| crystal | symmetry | case | method | formation enthalpy [eV per atom] | expt. |
|---|---|---|---|---|---|
| orthorhombic BaCu2Te2 | Pnma | - | r2SCAN+rVV10 | -0.87 | - |
| Pr2NiRhO6 | P21/c | - | r2SCAN+U | -2.45 | - |
| YBO3 | R-3c | - | r²SCAN | -3.35 | - |
| tetragonal Sc5Ni2Bi | I4/mcm | no spin | r²SCAN | -0.47 | - |
| triclinic Mn2FeMoO6 | P1 | - | r2SCAN+U | -1.91 | - |
| Ag2ZnMnO4 | P2/m | - | r2SCAN+U | -1.24 | - |
| orthorhombic Mg2(BO3)F | Pnma | - | r2SCAN+rVV10 | -3.14 | - |
| monoclinic TbFeGe2 | P2_1/m | - | r²SCAN | -0.49 | - |
| monoclinic HgNO3 | P2_1 | - | r2SCAN+rVV10 | -0.38 | - |
| orthorhombic Pt5In2Al | Pbam | - | r²SCAN | -0.65 | - |
| tetragonal YIn2Pb | P4/mmm | - | revTPSS | -0.44 | - |
| β-GaO(OH) | Pmn2_1 | - | r²SCAN | -1.70 | GaO(OH) (Pnma): formation enthalpy = -705.1 kJ/mol (powder, from solubility measurements and heat-capacity entropy) |
| triclinic Cu3MgV4O14 | P1 | - | r2SCAN+U | -2.02 | - |
| monoclinic Pt2SnSb3 | Pm | - | r²SCAN | -0.52 | - |
| rhombohedral Cu2Hg3P10 | R3m | - | r²SCAN | -0.09 | - |
| rhombohedral RbBaBr3 | R3c | - | r2SCAN+rVV10 | -2.25 | - |
| triclinic Sc5S7 | P-1 | - | r²SCAN | -2.20 | - |
| orthorhombic TiSnO4 | Cmmm | - | r²SCAN | -2.57 | - |
| orthorhombic BaMg2O3 | Cmc2_1 | - | r²SCAN | -2.81 | - |
| orthorhombic GaTeCl | Pnnm | - | r2SCAN+rVV10 | -0.88 | - |
| α-NbO2 | I4_1/a | - | r²SCAN | -2.79 | formation enthalpy = -795.3 kJ/mol (α, 298 K) |
| hexagonal Er2CoAl3 | P6_3/mmc | - | r²SCAN | -0.51 | - |
| tetragonal Sr3Cu2Sc2O5S2 | I4/mmm | - | r²SCAN | -2.65 | - |
| orthorhombic KSrPS4 | Pnma | - | r2SCAN+rVV10 | -1.37 | - |